Q: What does r²SCAN give for monoclinic Cr1 Na1 O4 Ti1 (P2/m)?
A: The formation energy is -2.71 eV/atom.

Q: What does r²SCAN give for tetragonal Ac2 Ba1 S4 (I4̄2d)?
A: The magnetic moment is 0.00 μB/atom.

Q: What does r²SCAN+rVV10 give for K2NiF4-type Rb₂MnF₄?
A: The magnetic moment is 0.00 μB/atom.

Q: What does HSE give for tetragonal La1 Na1 O7 Ta2 (I4̄m2)?
A: The formation energy is -3.03 eV/atom.

Q: What does PBEsol+DMFT at 600 K give for rhombohedral B1 Mn1 O3 (R3̄) (double counting: following, kelvin: 600)?
A: The magnetic ions' share of the states at the poorer edge of the gap by DMFT, taken as 0 if there is no gap or a wide band sets it is 29 %.

Q: What does GGA-PBE give for tetragonal Ca2 Ge2 Mn1 (P4/mbm)?
A: The volume is 22.1 Å³/atom.

In experiments on Ag1 Ba1 Sb1 (P63/mmc), the volume is 30.99 Å³/atom (diffraction).
Q: What does HSE give for hexagonal Ag1 Ba1 Sb1 (P6₃/mmc)?
A: The volume is 31.9 Å³/atom.

Q: What does HSE give for tetragonal B1 Cu1 N4 Si2 (I4̄2m)?
A: The calculated least direct gap is 3.99 eV.

Task: estimate the GGA-PBE result for cubic C1 Cr1 Li1 (F4̄3m).
Answer: magnetic moment 0.63 μB/atom

Q: What does HSE give for orthorhombic Au1 Te3 Th1 Tl1 (Cmcm)?
A: The calculated least direct gap is 1.54 eV.

Task: estimate the HSE result for trigonal Ag3 Se2 Tl1 (P3̄m1).
Answer: magnetic moment 0.00 μB/atom

Q: What does r²SCAN give for hexagonal Cu1 Mg1 Zn1 (P6₃/mmc)?
A: The magnetic moment is 0.00 μB/atom.

Q: What does r²SCAN give for orthorhombic B2 Li1 Rh2 (Fddd)?
A: The density is 5.80 g/cm³, the energy above competing phases is 129 meV/atom, the cohesive energy is 5.32 eV/atom and the states at Fermi level is 0.18 per eV per atom.

Q: What does r²SCAN+rVV10 give for monoclinic Br6 Li3 Y1 (C2/c)?
A: The magnetic moment is 0.00 μB/atom.

Q: What does HSE give for orthorhombic F2 Na1 Tl1 (Pbcm)?
A: The calculated band gap is 4.80 eV.

Q: What does r²SCAN+rVV10 give for Ba(AsF6)2 (P-4m2)?
A: The calculated band gap is 6.50 eV.

Experiment gives GaN (P63mc) a volume of 11.52 Å³/atom (diffraction).
Task: estimate the r²SCANh result for NaCl-type GaN.
Answer: volume 9.3 Å³/atom

Task: estimate the HSE result for orthorhombic Cr1 F1 O1 (Pnma).
Answer: narrowing of the HSE06 gap on aligning the spins 0.77 eV and HSE06 gap with parallel spins 3.12 eV

Task: estimate the GGA-PBE result for cubic Fe1 H3 Tb1 (Pm3̄m) (NSP calculation).
Answer: density 8.33 g/cm³ and states at Fermi level 0.49 per eV per atom

Task: estimate the PBEsol, on the structure from r²SCAN+U result for rhombohedral Cr2 Hg1 O7 (R3̄c).
Answer: electronic permittivity in PBEsol 4.1

Q: What does HSE give for orthorhombic B1 S3 Y1 (Pna2₁)?
A: The formation energy is -1.36 eV/atom.

Q: What does r²SCAN+rVV10 give for Cs2PdCl6 (I4/mmm)?
A: The volume is 28.1 Å³/atom.

Task: estimate the r²SCANh result for wolframite-type GaTaO₄ (P2/c).
Answer: formation energy -2.71 eV/atom

Task: estimate the r²SCAN result for monoclinic Cd2 Mn1 S3 (Cm).
Answer: formation energy -0.90 eV/atom